[HSE06@PBE] spinel CdAl2S4 (Fd-3m): calculated bandgap energy = 3.5 eV [measured: CdAl2S4 (I-4): band gap 3.94 eV (single crystal, 85 K, transmittance and reflectance)]
[PBEsol] B5N3P2 (#160): N(E) within ~0.2 eV of EF = 0.060 states/eV per atom
[LDA] Bi5SbTe6 (#156): V/N = 33 Å^3/atom
[PBEsol] ordered MgS0.5Se0.5 (#8): formation energy from the elements = -1.3 eV atom⁻¹